Within GW (G0W0 from r²SCAN), BaMgSe$_{2}$ in R$\bar{3}$m (start: r²SCAN) is found to have a calculated band gap of 3.28 eV. Within r²SCANh, Zn$_{2}$GaPN$_{4}$ in I$\bar{4}$2m is found to have a calculated band gap of 3.12 eV. Ca$_{4}$ZnO$_{5}$ in P3m1 was studied in DFT-HSE06, where its calculated band gap equals 3.28 eV. Mn$_{2}$Cu$_{3}$ZnAl$_{2}$ in P$\bar{4}$m2 was studied in DFT-r2SCAN, where its calculated band gap equals 0.00 eV. Y2ScAlO6 in P21/c was studied in DFT-HSE06, where its calculated band gap equals 6.30 eV. Within GW (G0W0 from r²SCAN), BaP$_{2}$O$_{6}$ in Pc (start: r²SCAN) is found to have a calculated band gap of 8.77 eV. Within DFT-HSE06, KWSbO$_{6}$ in P$\bar{1}$ is found to have a calculated band gap of 4.13 eV. TiBAsO$_{6}$ in P$\bar{1}$ was studied in DFT-HSE06, where its calculated band gap equals 5.13 eV. Na$_{3}$MnAgBi$_{2}$ in C2 was studied in r²SCAN+rVV10, where its calculated band gap equals 0.28 eV. MnCl$_{2}$ in I$\bar{4}$2d was studied in r²SCAN+U, where its calculated band gap equals 4.88 eV. Within DFT-HSE06, Rb$_{4}$Na$_{2}$Pd$_{3}$H$_{6}$ in C2/m is found to have a calculated band gap of 1.05 eV. Within DFT-r2SCAN, Na$_{5}$(C$_{2}$)(CN)(CN$_{2}$) in Imm2 is found to have a calculated band gap of 3.28 eV. CaS$_{2}$O$_{3}$·6H$_{2}$O in P$\bar{1}$ was studied in r²SCAN+rVV10, where its calculated band gap equals 4.80 eV. Be$_{2}$Ti$_{2}$N$_{3}$ in R$\bar{3}$m was studied in DFT-r2SCAN, where its calculated band gap equals 0.00 eV. Within DFT-PBE, Ag$_{2}$BaGeSe$_{4}$ in I222 is found to have a calculated band gap of 0.20 eV. Experiment gives Ag2BaGeSe4 (I222) a band gap of 1.57 eV (orthorhombic). KGaRu$_{2}$O$_{6}$ in C2/m was studied in r²SCAN+rVV10, where its calculated band gap equals 0.00 eV. Within DFT-r2SCAN, ordered ReGa$_{0.5}$Al$_{0.5}$Ge in P4/nmm is found to have a calculated band gap of 0.19 eV. Within DFT-r2SCAN, CeScGe in I4/mmm is found to have a calculated band gap of 0.00 eV. Within evGW0, K$_{2}$Hf$_{2}$O$_{5}$ in Pnna is found to have a calculated band gap of 7.14 eV. Ag2NiO2 in C2/m was studied in DFT-r2SCAN, where its calculated band gap equals 0.00 eV. As measured, it has a band gap of 0 eV (a metal, no gap). elpasolite-type Rb$_{2}$NaAlF$_{6}$ was studied in DD-RSH-CAM with spin-orbit coupling, where its calculated band gap equals 14.00 eV. Na$_{6}$Li$_{4}$Cr$_{5}$F$_{24}$ in I4$_{1}$/a was studied in r²SCAN+U, where its calculated band gap equals 2.77 eV. Within rev-vdW-DF2, KMoO3 in Pm-3m is found to have a calculated band gap of 0.00 eV. AgBiS2 in P-3m1 was studied in DD-r²SCANH with spin-orbit coupling, where its calculated band gap equals 0.88 eV. Experiment gives AgBiS2 (alloy, Fm-3m) a band gap of 0.79 eV (photothermal deflection spectroscopy). Rb$_{2}$CuInBr$_{6}$ in I4/m was studied in HSEsol, where its calculated band gap equals 1.09 eV. Within DFT-HSE06, K$_{2}$CuAs in Cmcm is found to have a calculated band gap of 1.76 eV. Within DFT-HSE06, CsNbCl$_{6}$ in R$\bar{3}$m is found to have a calculated band gap of 3.00 eV. Within r²SCAN+U, LiMnAsO$_{4}$ in Pc is found to have a calculated band gap of 3.12 eV. Within r²SCANh, ordered Mg$_{0.8}$Cd$_{0.2}$S in I$\bar{4}$m2 is found to have a calculated band gap of 3.86 eV. Within r²SCAN+U, CoMn$_{2}$O$_{4}$ in Fddd is found to have a calculated band gap of 1.37 eV. Within DFT-HSE06, Tl2S in P-3 is found to have a calculated band gap of 1.12 eV. In the lab, Tl2S (R-3) shows a band gap of 1.2 eV. Within DD-r²SCANH with spin-orbit coupling, ordered AuI$_{0.5}$Cl$_{0.5}$ in I4$_{1}$md is found to have a calculated band gap of 3.01 eV.